niobium tetrabromide (NbBr<sub>4</sub>) (Cc), no spin | r2SCAN+rVV10 | formation energy: -1.01 eV per atom
IrTeI (P-3m1) | r2SCAN+rVV10 | density: 9.05 g/cm³ | cohesive energy: 4.06 eV/atom
CsAu<sub>2</sub>Al<sub>2</sub> (I4/mmm) | DFT-PBE | magnetic moment: 0.00 μB per atom
Cs3AgSe (Pnma) | DFT-r2SCAN | density: 3.41 g/cm³ | energy above competing phases: 126 meV/atom | cohesive energy: 2.13 eV/atom
α-Sr<sub>2</sub>CrO<sub>4</sub> (I4/mmm), element: Cr | PBEsol+U+V | mean U by linear response: 7.07 eV | mean V to the ligands by linear response: 1.51 eV | d share of the valence-band top by PBEsol+U+V: 2 %
Lu<sub>2</sub>Ni<sub>8</sub>Be<sub>9</sub> (R-3m) | DFT-r2SCAN | shear modulus: 70.1 GPa | Young's modulus: 182 GPa
NaBaN (P-1) | r2SCAN+rVV10 | volume: 33.2 Å³ per atom
Ni<sub>2</sub>Be<sub>3</sub>B<sub>2</sub> (C2/c) | DFT-PBE | volume: 7.8 Å³ per atom
Cu<sub>2</sub>MnSiSe<sub>4</sub> (I-42m) | r2SCAN+rVV10 | largest atomic moment: 4.26 μB | magnetisation: 0.00 T | lead of parallel spins over the best other order: -7.3 meV per magnetic atom
FeBe<sub>3</sub> (P-4m2), double counting: fixed, kelvin: 600 | PBEsol+DMFT at 600 K with a fixed double counting | magnetic ions' share of the states at the poorer edge of the gap by DMFT, taken as 0 if there is no gap or a wide band sets it: 0.0 %
LiLa2RuO6 (P21/c) | DFT-r2SCAN | volume: 12.3 Å³ per atom; vs experiment: volume = 12.20 Å³/atom (diffraction)
6H-perovskite Ba<sub>3</sub>CaRu<sub>2</sub>O<sub>9</sub> | DFT-r2SCAN | largest atomic moment: 1.41 μB | magnetisation: 0.00 T